DFT results

In the lab, YVO4 (I41/amd) shows a static permittivity of 9.9 (polycrystal, microwave dielectric measurement). Calculations on scheelite-type yttrium vanadate with r²SCAN yield an average static dielectric constant of 15.2, a mean polar phonon frequency of 67 meV and an average phonon energy ⟨ħω⟩ of 49 meV.